With LDA, we obtain for rhombohedral ordered YSc0.5Al0.5N2 (R-3m) (+1.5% (10-10) biaxial strain) a volume per atom of 11.9 Å3/atom. Calculations on tetragonal niobium phosphide (I4_1md) (-1.5% (110) biaxial strain) with PBEsol yield a strain-induced change in total energy of 10.62 meV/atom and a mean biaxial stress (tension positive) of -7.332 GPa. Calculations on cubic Zr5SiN8 (F-43m) with PET-OMat-S (machine-learned potential) yield a bulk modulus of 206 GPa. Calculations on trigonal HfTiVTe6 (hafnium titanium vanadium telluride) (P3m1) (lattice parameters set to HfZrVTe6 values) with PBE+D3(BJ) yield a magnetization M of 0.14 μB per atom. In experiments on LaCuOSe (P4/nmm), the band gap is 2.8 eV (direct). Calculations on tetragonal lanthanum copper oxyselenide (P4/nmm) with PBEsol yield a calculated band gap of 1.45 eV. Calculations on orthorhombic Sc-Nb-Mo-Fe compound ScNbMo2Fe2 (Imm2) (+1% [010] uniaxial strain) with PBEsol yield a maximum first-shell Nb–neighbour separation r_max of 3.145 angstrom and a mean strain normal to the load axis of -0.280 %. With PBEsol, we obtain for monoclinic ordered Sn0.625Ge0.375 (Cm) (ordered, space group Cm, 75% unlike pairs) a volume per atom of 30.0 Å3/atom. Calculations on L10 titanium aluminide with LDA yield a volume per atom of 15.2 Å3/atom. With PBE+D3(BJ), we obtain for In3Na5O4 (I4/mmm) an electronic density of states near the Fermi level (within about 0.4 eV) of 0.360 states/eV per atom. Calculations on orthorhombic YSc2In2N5 (yttrium scandium indium nitride) (Imm2) with SevenNet-l3i5 (machine-learned potential) yield a volume per atom of 12.9 Å3/atom. With AM05, we obtain for cubic cesium strontium iodide (Pm-3m) (remark: without LO-TO splitting) a highest-frequency Γ mode without LO–TO splitting of 150 cm⁻¹. Calculations on monoclinic W-Mo compound WMo2 (C2/m) ([010], [001] shear strain component = +3.6%) with PBEsol yield an electronic density of states near the Fermi level (within about 0.2 eV) of 0.552 states/eV per atom, a strain-induced change in total energy of 9.704 meV/atom and a shear stress of 5.421 GPa. Calculations on trigonal In3NPAs (P3m1) (+1.5% (0001) biaxial strain) with PBE yield an electronic density of states near the Fermi level (within about 0.2 eV) of 0.113 states/eV per atom, a strain-induced change in total energy of 3.586 meV/atom and a mean biaxial stress (tension positive) of 1.643 GPa. Calculations on rhombohedral ordered In1.5Ga0.5S3 (R3) (+3% (0001) biaxial strain) with revTPSS (remark: doubtful: the gap is so narrow that the bands may be inverted) yield a hole eff. mass (directional harmonic avg.) of 0.731 m_0. Calculations on tetragonal ordered Si0.25Ge0.75 (P-4m2) (+1.2% (001) biaxial strain) with Tersoff (force field) yield a volume per atom of 22.3 Å3/atom. With r2SCAN, we obtain for orthorhombic ordered SrHf0.5Zr0.5O3 (Pmm2) (12 GPa) (remark: doubtful) a volume per atom of 13.2 Å3/atom. With CHGNet 0.3.0 (machine-learned potential), we obtain for trigonal ordered Ga0.25Al0.75N (P3m1) a volume per atom of 10.9 Å3/atom. Calculations on cubic Co3ZnN (cobalt zinc nitride) (Pm-3m) (without spin polarization) with revPBE (remark: doubtful: it includes the strain energy of another functional's geometry) yield a relative energy (reference: run with ferromagnetic initial moments) of 59.17 meV per Co atom. With SCAN, we obtain for a sheet of WTe2 an electron affinity χ of 3.62 eV. Calculations on a freestanding sheet of VSn2PtS8 (vanadium tin platinum sulfide) (+0.8% equibiaxial in-plane strain) with LDA yield a calculated band gap of 0.00 eV. With PBE, we obtain for Tm2Co7B3 (P6/mmm) a volume per atom of 11.4 Å3/atom. Calculations on trigonal Al6P5As (P3m1) with PET-OMAD-S (machine-learned potential) (remark: without LO-TO splitting) yield a highest-frequency Γ mode without LO–TO splitting of 465 cm⁻¹. Calculations on CrVPt2Cd2 (R3m) with PBE (remark: not the ground state) yield a ΔH_f of 0.15 eV per atom. With PBE+D3(BJ), we obtain for beta-titanium(III) chloride (P6_3/mcm) (lattice parameters set to ZrCl3 values) a largest single-site spin moment (m_max) of 0.167 μB. With PBE+D3(BJ), we obtain for In8TeSSe6 (R3m) (-3% biaxial strain in the (0001) plane) a lattice strain Δd/d_0 of the (0001) planes of 2.178 %. Calculations on monoclinic NaHMn2O5 (Cm) with PBE (remark: not the ground state) yield a mass density of 3.407 g cm⁻³, a mean nearest-neighbour (NN) spacing of 1.729 angstrom, a lattice parameter a of 19.21 angstrom, a b of 3.804 angstrom, a length of lattice vector c of 2.862 angstrom and a β angle of the conventional unit cell of 94.52 degrees. Calculations on Sr2Sn2As3Cl3 (Cm) with PBE yield a ΔH_f of -1.05 eV per atom. With PBE+D3(BJ), we obtain for trigonal NbSbBr (P3m1) (-0.5% (0001) biaxial strain) a calculated band gap of 0.00 eV. Measurements on In0.5Al0.5N (alloy, wurtzite, P63mc) find an optical gap of 2.56 eV (film, sputtered on sapphire, degenerate n-type 10^20-10^21 cm-3, Burstein-Moss shifted). Calculations on trigonal ordered In0.5Al0.5N (P3m1) with PBE yield a calculated minimum direct band gap of 0.667 eV. When unstrained BN (F-43m) is measured, the volume is 5.91 Å³/atom (diffraction). With MACE-MPA-0 (machine-learned potential), we obtain for w-boron nitride (+3% [11-20] uniaxial strain) a volume per atom of 6.0 Å3/atom. Experimentally, SiC (R3m) has a volume of 10.36 Å³/atom (diffraction). Calculations on 4H-silicon carbide (P6_3mc) with non-SCC DFTB (tight binding) yield a volume per atom of 10.5 Å3/atom. In the lab, unstrained HfSiO4 (I41/amd) shows a highest zone-centre phonon of 1022 cm⁻¹ (powder, Raman spectroscopy). With PET-OMat-S (machine-learned potential), we obtain for HfSiO4 (I41/amd) (+1.12% shear strain between [100] and [001]) (remark: without LO-TO splitting) a highest-frequency Γ mode without LO–TO splitting of 991 cm⁻¹.